Co3Cu4 (R-3m); PET-OMat-S (machine-learned potential); volume 11 Å³/atom
2H-SiC (P63mc), +0.75% (0001) biaxial strain; GFN1-xTB (tight binding); volume 11 Å³/atom; vs experimental value: unstrained SiC (P63mc): volume 10.34 Å³/atom (diffraction)
CoNiGeSi (P21/m), +0.75% [001] uniaxial strain; MACE-MPA-0 (machine-learned potential); volume 13 Å³/atom
SnCd7S2Se6 (P4mm); rev-vdW-DF2; volume 23 Å³/atom
KAl4O6I (P6/mmm); LDA; volume 19 Å³/atom
Cd2SSe (Cc); Stillinger-Weber (force field); volume 26 Å³/atom
B2NAs (P-6m2); rev-vdW-DF2; volume 13 Å³/atom
LiGaAsCl (I212121), pressurized to 1.5 GPa; PBE; volume 22 Å³/atom
YLuO3 (P3m1); PBE; volume 13 Å³/atom
InGaP2 (R3m), -2% (0001) biaxial strain; CHGNet 0.3.0+D3(BJ) (machine-learned potential); volume 22 Å³/atom
RbKFeF4 (P4/mmm); PBE+U; volume 18 Å³/atom
chalcopyrite BeSiN2, -1.6% [001] uniaxial strain; PBEsol; volume 8 Å³/atom; vs experimental value: unstrained BeSiN2 (Pna21): volume 8.36 Å³/atom (diffraction)
BaBiO2Br (I4mm), +1% [110] uniaxial strain; PBEsol+D3(BJ); volume 21 Å³/atom
Sc2Al3BN6 (P3m1); MACE-MPA-0 (machine-learned potential); volume 11 Å³/atom
ZrHfO4 (Pnc2); SevenNet-0 (machine-learned potential); volume 13 Å³/atom
CuPt-ordered InAlP2 (R3m), at 2 GPa; PBEsol; volume 22 Å³/atom